DFT results

| Crystal | Symmetry | System | Method | Calculated energy gap [eV] | expt. |
|---|---|---|---|---|---|
| Ba2CdCu | R3m | - | r2SCAN | 0.0 | - |
| IrRhPt10 | C2/m | (001) in-plane biaxial strain of +3% | HSE12 | 0.0 | - |
| Sr2ScSbO6 | C2/m | - | DD-RSH-CAM+SOC | 7.5 | - |
| HfPtS4 | P-3m1 | same cell size and shape as HfZrS4 | HSE06+D3(BJ) | 1.8 | - |
| Ca2SnGeSe4 | P2/m | - | GW (G₀W₀@HSE06) | 1.7 | - |
| Hf2CSb | P63/mmc | - | HSE06 | 0.0 | - |
| Mg3Rh3In | R-3m | - | HISS | 0.0 | - |
| Rb2BeO2 | I4/mmm | - | evGW@r²SCAN | 5.9 | - |
| ZnHgO2 | C2/c | -4.5% biaxial strain parallel to (001), zero out-of-plane strain | WC | 1.2 | - |
| LiVPd2 | P4/mmm | - | PBEsol | 0.0 | - |
| TiZn3 | P4/mmm | - | vdW-DF3-opt2 | 0.0 | - |
| Li2S | Pnma | -0.5% biaxial strain in the (100) plane | DD-r²SCANH | 6.0 | - |
| Ta5W | Cmmm | - | revTPSS | 0.0 | - |
| MgAg2SnS4 | P-42m | - | r²SCAN+rVV10 | 0.9 | - |
| beta′-MoO3 | P21/c | -1% biaxial strain in the (001) plane | HSE06 | 2.6 | unstrained MoO3 (Pnma): optical gap = 3.05 eV (approximate) |
| tetragonal yttrium dicarbide | I4/mmm | - | HISS | 0.0 | band gap = 0 eV (a metal, no gap) |
| SrPdAuSi2 | I-4m2 | [110] axis strained uniaxially by -1.2% | HSE06 | 0.0 | - |
| HfZrRh2Sb2 | R3m | - | GW (G₀W₀@r²SCAN) | 1.7 | - |
| YBiO2I2 | P4mm | - | HSE06+D3(BJ) | 2.8 | - |
| Pb2CGe | P-4m2 | - | HSE06 | 0.0 | - |
| CuHf2Bi3 | P-4m2 | - | HSE06 | 0.0 | - |
| SnSiP2 | I-42d | - | PBEsol | 0.0 | - |
| thallium hexafluoroarsenate (TlAsF6) | R-3 | (11-20) in-plane biaxial strain of -1.5% | WC | 4.7 | - |
| Ga5Al3Sb4As4 | Amm2 | - | M06-SX | 1.0 | - |